Computed values

Task: estimate the r²SCAN result for Sc3GaAlN5 (scandium gallium aluminum nitride) (space group R3m) (+1.5% uniaxial strain along [0001]) (remark: without LO-TO splitting).
Answer: highest optical phonon frequency at Γ 766 cm^-1

Task: estimate the r²SCAN result for the Ti-Co-Ni-Al compound TiCoNiAl (space group F-43m).
Answer: mass per unit volume 6.367 g/cm^3, mean nearest-neighbor separation 2.536 Å, lattice constant a 5.856 Å and ⟨dNN⟩ (Co site, 8-fold coordination) 2.536 Å

Task: estimate the GGA-PBEsol result for CdSn4SeTe4 (space group I4mm).
Answer: density of states within about 0.2 eV of the Fermi energy 0.134 states/eV per atom

Task: estimate the HSE result for the Ba-Ag-Zn-In compound BaAgZnIn (space group R3m).
Answer: formation energy from the elements -0.3 eV atom⁻¹

Task: estimate the r2SCAN+rVV10 result for the Hf-Ta-Ni compound HfTaNi6 (space group P-6m2).
Answer: density of states within about 0.2 eV of the Fermi energy 0.424 states/eV per atom

Task: estimate the r2SCAN-L result for Ta2W5 (space group I4/mmm).
Answer: atomic volume 17 Å³/atom

Q: What does r²SCAN give for NaTl-type lithium aluminide (+2.25% biaxial strain in the (110) plane) (remark: doubtful: the differences between the cells may be largely numerical noise or rounding)?
A: The bulk resistivity × MFP, directional mean is 40.91 10⁻¹⁶ Ω m².

Q: What does HSE give for AlBAs2 (space group Pmn2_1)?
A: The formation energy from the elements is -0.2 eV atom⁻¹.

Task: estimate the GGA-PBEsol result for alpha-tellurium dioxide (-3% biaxial strain in the (110) plane).
Answer: atomic volume 14 Å³/atom
As measured, unstrained TeO2 (P41212) has a volume of 14.70 Å³/atom (diffraction).

Q: What does r²SCAN give for the Ba-Ag-Zn compound BaAgZn2 (space group Fm-3m)?
A: The atomic volume is 24 Å³/atom.

Q: What does GGA-PBEsol give for In2Ga2AlAs2P3 (space group Cm)?
A: The empirical Vickers hardness estimate is 5.871 GPa, the speed of sound (longitudinal, polycrystalline) is 5.185 km s⁻¹, the polycrystalline transverse sound velocity is 2.912 km s⁻¹ and the Debye temperature from elastic constants is 338.6 K.

Task: estimate the HSE result for the Sc-Mn-Cu-Pt compound ScMnCuPt (space group F-43m).
Answer: compression modulus 119 GPa